LiBaBi [P63/mmc, no. 194] / PBE / average volume per atom: 34 Å³/atom
La5CoSi2 [Fmmm, no. 69] / r2SCAN / average volume per atom: 28 Å³/atom
rubidium tetrafluoroaluminate (RbAlF4) [I4/mcm, no. 140] / r2SCAN / average volume per atom: 14 Å³/atom; vs lab value: RbAlF4 (P4/mbm): volume 13.84 Å³/atom (diffraction)
CaLa2MnO [P4/mmm, no. 123] / r2SCAN / average volume per atom: 25 Å³/atom